First-principles data

* BN (F-43m), (110) surface, 5.1 Å film: GGA-PBE ionization energy 6.5 eV
* C1 Ge3 (#115): GGA-PBEsol D_calc 5.632 g/cm^3, average nearest-neighbor distance 2.164 Å, mean C–neighbor distance (4 nearest neighbors) 2.095 Å, mean Ge–neighbor distance (4 nearest neighbors) 2.279 Å
* N1 W1(10-10) (#194), slab thickness = 9.8 Å: GGA-PBEsol average nearest-neighbor distance 2.123 Å, z_max − z_min of the slab's atomic positions 8.598 Å, minimum distance between any two atoms 2.100 Å
* WO3 (Pm-3m): MACE-MPA-0 (machine-learned potential) volume per atom 14 Å³ per atom [experiment: WO3 (P21/c): volume = 13.22 Å³/atom (diffraction)]
* TiNbS4 (Cmmm), Cl substituting for S (next to 2 Nb and 1 Ti), 1 in 16: AM05 near-Fermi-level density of states (DOS, window half-width ≈ 0.4 eV) 0.423 states/eV per atom
* LaCuOS (P4/nmm), (100) surface, 7.9 Å film: HSE calculated minimum direct energy gap 2.882 eV [experiment: bulk LaCuOS (P4/nmm): band gap = 3.1 eV (298 K)]
* C5 Hf3 W3 (#8), B_C (site 3 of 3), with 20% boron: r²SCAN near-Fermi-level density of states (DOS, window half-width ≈ 0.4 eV) 0.274 states/eV per atom
* Ge1 S1 Se1 (#156), freestanding sheet, 4 ML: r²SCAN+rVV10 (remark: doubtful) ionization energy 6.3 eV
* Bi1 Sb1 Se1 Te2, Sb_Bi[0] in a sheet, 35 atoms/cell: GGA-PBE CBM depth below vacuum 4.5 eV
* Mo2 O11 Ta2 (#166), freestanding sheet, 1L nanosheet: GGA-PBE CBM depth below vacuum 5.9 eV
* C14 Mg2Y(10-10), slab thickness = 5.2 Å: GGA-PBEsol calculated E_gap 0.0 eV
* diamond cubic Si (Fd-3m): MACE-MPA-0 (machine-learned potential) volume per atom 20 Å³ per atom [experiment: volume = 20.02 Å³/atom (298 K, diffraction)]
* Fe2 O6 Pb1 Zr1 (#146), Ca_Pb, 1 in every 4 substituted: GGA-PBE a-axis length 5.438 Å, c-axis lattice parameter 14.24 Å, doped-site bond distance d_avg, averaged over the 6 nearest neighbours 2.420 Å, per-atom volume change ΔV/V0 -1.074 %
* As1 Fe1 Na1(100) (#129), slab thickness = 7.7 Å: PET-OMat-S (machine-learned potential) surface energy γ 0.7 J m-2
* S8 Sn3 Ti1 (#166), Al_Sn, 1 in every 6 substituted: r²SCAN a-axis length 7.248 Å, c-axis lattice parameter 17.34 Å, doped-site bond distance d_avg, averaged over the 6 nearest neighbours 2.439 Å, per-atom volume change ΔV/V0 -2.747 %
* Si2CGe (P3m1), (11-20) surface, 5.1 Å film: MACE-MPA-0 (machine-learned potential) surface energy γ 0.8 J m-2
* Cd1 S3 Zn2 (#156), V_S[0] (site 4 of 6), 36 atoms per supercell, pure elements as reference: MACE-MPA-0+D3(BJ) (machine-learned potential) defect formation enthalpy ΔHf 2.3 eV
* Ta, (110) slab, about 14 Å thick, with titanium in place of the outermost tantalum: GGA-PBE near-Fermi-level density of states (DOS, window half-width ≈ 0.2 eV) 1.528 states/eV per atom, spin polarisation near the Fermi level 4.45 %, highest spin moment of any atom 0.621 Bohr magnetons
* Ag1 Zn1 (#166): GGA-PBE calculated E_gap 0.0 eV [experiment: Ag1 Zn1 (phase not stated): band gap = 0 eV (metallic, no gap)]
* ordered CaSe0.5Te0.5(11-20) (#166), slab thickness = 4.4 Å: HSE calculated E_gap 3.1 eV
* Cs2 F6 Mo1 Tl1(110) (#225), slab thickness = 6.8 Å: LDA magnetic moment per atom 0.3 μ_B/atom
* Ba2 La1 O6 Ta1(010) (#12), slab thickness = 12.1 Å: GGA-PBEsol ionization energy 5.0 eV
* Au4 P4 Pb1 Si1 (#38): r²SCAN calculated E_gap 0.0 eV
* Ga2Al2As3P (Pm), Zn substituting for Ga (next to 2 As and 2 P), 1 in 8: GGA-PBEsol a-axis length 6.540 Å, b lattice parameter 3.940 Å, c-axis lattice parameter 6.853 Å, doped-site bond distance d_avg, averaged over the 4 nearest neighbours 2.408 Å, per-atom volume change ΔV/V0 -0.301 %
* TiMo2CrB4 (Amm2): AM05 near-Fermi-level density of states (DOS, window half-width ≈ 0.4 eV) 0.526 states/eV per atom, spin polarisation near the Fermi level 6.70 %, highest spin moment of any atom 0.320 Bohr magnetons
* alpha-SnSe (#62), freestanding sheet, 2 ML: rev-vdW-DF2 conduction-band effective mass 0.13 m_0
* β-Mg2P2O7(110) (#12), slab thickness = 10.0 Å: GGA-PBEsol calculated minimum direct energy gap 5.019 eV
* Si7Ge (P-43m): AM05 polycrystalline transverse sound velocity 4.707 km s⁻¹, Debye temperature from elastic constants 567.6 K
* InGaZnO4 (R3m): r²SCAN0 calculated maximum gap around the Fermi energy 4.054 eV, calculated energy gap between occupied and unoccupied states 4.054 eV [experiment: InGaZnO4 (R-3m): band gap = 3.27 eV (powder, optical gap)]
* C15b ZrNi5, Ag_Ni (16-fold site), with 5% silver: GGA-PBEsol a-axis length 6.643 Å, doped-site bond distance d_avg, averaged over the 16 nearest neighbours 2.814 Å, per-atom volume change ΔV/V0 1.655 %
* marcasite-type RuP2, Co_Ru, 1 in every 8 substituted: GGA-PBEsol (remark: doubtful: the moment doesn't fit the electron count, so bands are partly filled on this k-mesh) net μ_spin per cell 0.845 Bohr magnetons, highest spin moment of any atom 0.521 Bohr magnetons
* rock-salt YN (Fm-3m), (110) surface, 6.9 Å film: SCAN CBM depth below vacuum 1.7 eV